Crystal	Functional	Volume [Å³ per atom]	measured
GaAs (gallium arsenide)	LAK	23.9	volume = 22.59 Å³/atom (diffraction)